Simulation summary

compound & space group & case & observed & functional & remark & result \\
\hline
ReW & Cmmm, #65 & (100) in-plane biaxial strain of +2%, no out-of-plane cell relaxation & - & GGA-PBEsol & - & calculated E_gap 0.00 eV \\
La2Au4CdGe & R-3m & +2.4% biaxial strain in the (10-10) plane, other dimensions held & - & PET-OMat-S (machine-learned potential) & - & strain energy 11.85 meV atom⁻¹; average in-plane stress (tensile positive) 3.184 GPa \\
HfRuPtSi2 & I-4m2 & - & - & GGA-PBE & - & B_0 199 GPa \\
Nb2Ti2ZrN5 & R3m, #160 & [0001] axis strained by -3.6%, remaining dimensions unchanged & - & r²SCAN & doubtful: the k-mesh, or the interpolation on it, may be too coarse & density of states within about 0.2 eV of the Fermi energy 0.406 states/eV per atom \\
Ti2SrBaO6 & P4mm, #99 & (001) in-plane biaxial strain of -1.5% & Ti2SrBaO6 (alloy, Pm-3m): smallest direct gap 3.96 eV (film, optical transmittance) & PBE0 & - & calculated smallest direct gap 4.652 eV \\
WZrC2 & P-6m2, #187 & (0001) in-plane biaxial strain of -1% & - & PET-OMat-S (machine-learned potential) & - & strain energy 3.854 meV atom⁻¹; average in-plane stress (tensile positive) -5.176 GPa \\
Cu2ZnZrS4 & I-4 & - & - & PET-OMat-S (machine-learned potential) & - & B_0 74 GPa \\
ZnIn2S4 & I-4 & - & - & PBE+D3 & - & effective mass of electrons 0.18 m₀ \\
Zn3MgS4 & P3m1, #156 & (0001) in-plane biaxial strain of +0.75% & - & PET-OMat-S (machine-learned potential) & - & strain energy 0.908 meV atom⁻¹; average in-plane stress (tensile positive) 0.936 GPa \\
HfMo2N3 & P-3m1 & - & - & GGA-PBEsol & - & density of states within about 0.4 eV of the Fermi energy 0.360 states/eV per atom; energy relative to the P-6m2 ordering -16.89 meV atom⁻¹ \\
RuIr2NbO8 & Cmm2 & - & - & vdW-DF-cx & - & magnetic moment per atom 0.00 μB/atom \\
CuGe2SnO5 & P3m1, #156 & (0001) in-plane biaxial strain of +1.5% & - & LDA & - & density of states within about 0.2 eV of the Fermi energy 0.269 states/eV per atom; electron spin polarization in an energy window around E_F -48.83 %; maximum site-projected spin moment 0.171 Bohr magnetons \\
HgBr2 & P4_2/nmc, #137 & (001) in-plane biaxial strain of -1% & - & rev-vdW-DF2 & - & strain energy 0.366 meV atom⁻¹; average in-plane stress (tensile positive) -0.160 GPa \\
MnCsI3 & P6_3/mmc, #194 & (0001) in-plane biaxial strain of +3%, no out-of-plane cell relaxation & - & r²SCAN & - & mean nearest-neighbour (NN) spacing 3.191 Å; minimum first-shell distance around Mn 2.922 Å; longest Mn–neighbour distance in the first coordination sphere 2.922 Å \\
AlGaSc2N4 & R3m, #160 & under 3 GPa pressure & - & GGA-PBE & without LO-TO splitting & highest phonon wavenumber at q = 0 (without LO–TO splitting) 699 cm^-1 \\
Zn3SeTe2 & I-4m2 & +2.4% uniaxial strain along [001], other dimensions held & - & rev-vdW-DF2 & - & hole effective mass (harmonic mean over directions) 0.169 m₀ \\